compound  space group  case  functional  remark  result  lab value
Ge2Ga2O5  P-3m1  -  rev-vdW-DF2  -  mean atomic volume 12 Å3/atom  -
V2O5  C2/m  -  PBE0  -  calculated minimum vertical band gap 3.204 eV  V2O5 (Pmmn): smallest direct gap = 2.3 eV (powder, diffuse reflectance)
Pb3ZrTi2O9  No. 123  -  HSE  doubtful: the step to a band edge, which was taken from another method's bands, may not hold here  calculated minimum vertical band gap 2.991 eV  -
4H-carborundum  No. 186  -  GGA-PBE  doubtful: it includes the strain energy of another functional's geometry  energy relative to the R3m phase -0.80 meV atom⁻¹  -
Bi2S3 (bismuth trisulfide)  -  2D slab  r²SCAN  -  hole effective mass mh* harmonically averaged over directions 1.002 m0  -
TiCoSi4  Amm2  -  r²SCAN  -  crystallographic density Dx 4.712 g/cm^3; mean nearest-neighbour distance 2.421 Å; lattice parameter along the a axis 3.583 Å; b lattice parameter 3.473 Å; c lattice constant 12.41 Å; average distance from the Co site to its 10 nearest neighbors 2.496 Å  -
Hg2ZnTe3  No. 5  +1% (100) biaxial strain  PET-OMat-S (machine-learned potential)  -  lowest zone-center optical phonon frequency (negative if imaginary) 23.78 1/cm  -
SrHfCO  No. 160  -  GGA-PBE  -  mean atomic volume 15 Å3/atom  -
NaInTe2  No. 140  at 1 gigapascals  TASK  -  electron effective mass m* 0.26 m0  -
WCrO6  -  2D slab, in the WMoO6 lattice  GGA-PBEsol  doubtful  mean nearest-neighbour distance 1.721 Å; thickness t measured between outermost atomic centres 5.948 Å; average distance from the Cr site to its 5 nearest neighbors 1.841 Å  -
InSe (indium(II) selenide)  No. 160  at 1.5 gigapascals  PET-MAD-S 1.6+D3(BJ) (machine-learned potential)  -  mean atomic volume 28 Å3/atom  -
MoVSe4  No. 187  in the MoVS4 lattice  DFT-LDA  -  magnetic moment 0.0 μ_B/atom  -
Al3B2As3N2  No. 160  at 4 gigapascals  GGA-PBE  -  DOS near EF (about ±0.2 eV) 0.284 states/eV per atom  -
ZrGeSi2O8  No. 5  -1.5% (100) biaxial strain  rigid-ion Morse (force field)  -  mean atomic volume 16 Å3/atom  -
2H delafossite silver cobaltite  -  +1.5% (0001) biaxial strain  PBE+U  -  total energy per atom referenced to zero strain 4.247 meV atom⁻¹; mean in-plane stress σ∥ (positive = tensile) 4.471 GPa  -
HgMg2S2Se  No. 44  -  PW91  -  electron effective mass m* 0.18 m0  -
HfZr3CN3  No. 160  -1.2% (0001) biaxial strain  PET-MAD-S 1.6 (machine-learned potential)  -  mean atomic volume 12 Å3/atom  -
Ca2ZrTiO6  Amm2  -  MACE-MPA-0 (machine-learned potential)  -  lowest zone-center optical phonon frequency (negative if imaginary) -43.42 1/cm  -
LuIn3  No. 221  (001) biaxial strain, ε∥ = -3.6%, ε⊥ = 0  PBE+D3  -  calculated Eg 0.0 eV  unstrained LuIn3 (Pm-3m): band gap = 0 eV (a metal, no gap)
SnO2  P6222  -  GGA-PBEsol  -  crystallographic density Dx 3.690 g/cm^3; mean nearest-neighbour distance 1.934 Å; lattice parameter along the a axis 5.974 Å; c lattice constant 6.583 Å; average distance from the Sn site to its 4 nearest neighbors 1.934 Å  SnO2 (cassiterite, P42/mnm): density = 7 g/cm³ (synthetic)
Cd2AsI  No. 156  sheared by +3% between the [0001] and [1-100] axes  PBE+D3(BJ)  -  lowest zone-center optical phonon frequency (negative if imaginary) 25.67 1/cm  -
ZrCl4 (zirconium chloride)  No. 13  at 1.5 gigapascals  DFT-LDA  -  electron effective mass m* 1.49 m0  -
AuBiNF  No. 156  -  revPBE+D3(BJ)  -  DOS near EF (about ±0.2 eV) 0.422 states/eV per atom; Fermi-surface average of vF 5.887 10⁵ m/s  -
Ti4S7Te  No. 6  -  PBE+D3(BJ)  -  calculated Eg 0.0 eV  -
Ruddlesden-Popper Sr2HfO4  I4/mmm  -  r²SCAN  -  mean atomic volume 15 Å3/atom  -
PbRuS4  No. 65  -  r²SCAN  -  DOS near EF (about ±0.2 eV) 0.888 states/eV per atom  -
HfNbC2  No. 227  -  MACE-MPA-0 (machine-learned potential)  -  mean atomic volume 12 Å3/atom  -
TaVCN  P4/mmm  -  PET-MAD-S 1.6 (machine-learned potential)  -  mean atomic volume 10 Å3/atom  -
Ba3ZrRu2O9  P63/mmc  -1.2% biaxial strain in the (0001) plane  GGA-PBEsol  -  relative change in the (0001) interplanar spacing 0.858 %  -
La6MgInC2  No. 123  -  SevenNet-0 (machine-learned potential)  -  bulk modulus B0 56 GPa  -
HfZrSi2O8  No. 119  -  GGA-PBE  -  lowest zone-center optical phonon frequency (negative if imaginary) 141.1 1/cm; mean electronic dielectric constant ε∞ 4.043; directionally averaged long-wavelength refractive index 2.011; extraordinary minus ordinary refractive index 0.060  -
Sc2Ga2SiO8  No. 12  -  GGA-PBE  doubtful: it includes the strain energy of another functional's geometry  E_f -2.6 eV/atom  -